1. TaNi6Ga in P-6m2: r2SCAN+rVV10 mean atomic volume 11 A^3/atom
2. ordered Ga0.75Al0.25N in P-43m, under uniaxial strain of +0.8% in the [001] direction: PBEsol mean atomic volume 11 A^3/atom
3. BiSbOS2 in P4/nmm: LDA mean atomic volume 20 A^3/atom
4. Hf4C3O in Cmmm: optPBE-vdW mean atomic volume 12 A^3/atom
5. In2Al5P3Sb4 in R3m: SevenNet-0 (machine-learned potential) mean atomic volume 28 A^3/atom
6. roaldite (Fe4N): MS-B86bl mean atomic volume 11 A^3/atom [lab value: Fe4N (P-43m): volume = 10.89 Å³/atom (diffraction)]
7. AgCdI3 in C2/m: r2SCAN+D3(BJ) mean atomic volume 35 A^3/atom
8. PtAlSn in F-43m: LDA mean atomic volume 19 A^3/atom
9. GaAl3BP5 in R3m: PBEsol mean atomic volume 19 A^3/atom
10. Ni2P in P-62m: revTPSS mean atomic volume 11 A^3/atom [lab value: volume = 11.17 Å³/atom (diffraction)]
11. velikite (Cu2HgSnS4), under uniaxial strain of -2.4% in the [100] direction: r2SCAN mean atomic volume 21 A^3/atom
12. Zn8SnGe3O16 in Cm: r2SCAN+D3(BJ) mean atomic volume 11 A^3/atom